Formula  Space group  System  Theory  Calculated band gap [eV]  expt.
SbSeZn  Pmn2_1  -  DFT-r2SCAN  0.00  -
MgWRh2  P4/mmm  +4.5% biaxial strain in the (100) plane  WC  0.00  -
GaInN2  P3m1  -  DFT (LDA)  0.33  In0.5Ga0.5N (alloy, wurtzite, P63mc): band gap = 1.75 eV (film, 295 K, optical absorption)
Pb2SeTe  R-3m  +1.5% biaxial strain in the (0001) plane  DFT-r2SCAN  0.74  unstrained PbSe0.5Te0.5 (alloy, Fm-3m): band gap = 0.3 eV (300 K, optical gap)
Cd2Hg2Se5Zn  R3m  +2.4% biaxial strain in the (10-10) plane, other dimensions held  DFT-HSE06  0.46  -
WPt2  I4/mmm  on the lattice of TaPt2  r²SCAN-L  0.00  -
Ca2LaRuSr  P4/mmm  -  DFT (LDA)  0.00  -
NbPd2  Immm  -3% biaxial strain in the (100) plane, other dimensions held  rVV10  0.00  -
Zn3SeTe2  P-4m2  -  DFT-HSE06  1.99  -
AlNi2Ta  Fm-3m  -  AM05  0.00  band gap = 0 eV (Heusler, a metal, no gap)
Hg2MgPbS4  Cm  -  optB88-vdW  0.19  -
F2NiO2  P-1  +2.4% uniaxial strain along [010]  DFT-HSE06  2.13  -
LiNbO3-type ZnTiO3  R3c  +1.5% biaxial strain in the (0001) plane  DD-r²SCANH  4.96  unstrained ZnTiO3 (R-3): band gap = 3.06 eV
CaIMgSb  R-3m  -  DD-RSH-CAM  2.74  -
rhombohedral AlLaO3  R-3c  +1.2% uniaxial strain along [1-100]  r²SCAN50+SOC  8.27  unstrained AlLaO3 (perovskite, R-3c): band gap = 5.6 eV
CuNa2O2Tl  I4mm  -  DFT-HSE06  0.76  -
wurtzite BeO  P63mc  -2% biaxial strain in the (10-10) plane  DFT-r2SCAN  8.83  unstrained BeO (wurtzite, P63mc): band gap = 10.6 eV
Be4KLi2NaP4  C2/m  -  HSE12  2.19  -
HfPt2Se8Sn  P2/m  -  r²SCAN+rVV10  0.47  -
Nb2Se6Sn3Ta  P-62m  -  DFT-r2SCAN  0.00  -
KS2Tl  P-6m2  on the lattice of RbTlS2  LDA (VWN)  0.96  -
GaAl3SbAs3  P3m1  -  GW (G0W0 from HSE06)  1.15  -
AlInN2  Pmn2_1  -  DD-r²SCANH  2.54  Al0.5In0.5N (alloy, wurtzite, P63mc): optical gap = 2.56 eV (film, sputtered on sapphire, degenerate n-type 10^20-10^21 cm-3, Burstein-Moss shifted)
Ca2GaMg3  R-3m  -  DFT-PBEsol  0.00  -
sphalerite (SZn)  -  -  DFT-HSE06  3.23  band gap = 3.68 eV (zinc blende, direct, bulk)
orthorhombic GeSe  -  -  DFT-HSE06  1.36  band gap = 1.0 eV (single crystal, optical absorption)
B3Ca4LaO10  Cm  at 5 GPa  GW (G0W0 from HSE06)  7.17  -
Mg4NaSb3  R-3m  -  GW (G0W0 from HSE06)  1.40  -
Cd3Ga2  P-3m1  on the lattice of Ag3Ga2  DFT-PBEsol  0.00  -
HfMoTaW  F-43m  -  HISS  0.00  -
γ-CMo  P-6m2  +1% biaxial strain in the (10-10) plane  sX-LDA  0.00  unstrained CMo (phase not stated): band gap = 0 eV (a metal, no gap)
AgPbSeF  P4/nmm  -0.5% biaxial strain in the (001) plane  DFT-r2SCAN  1.54  -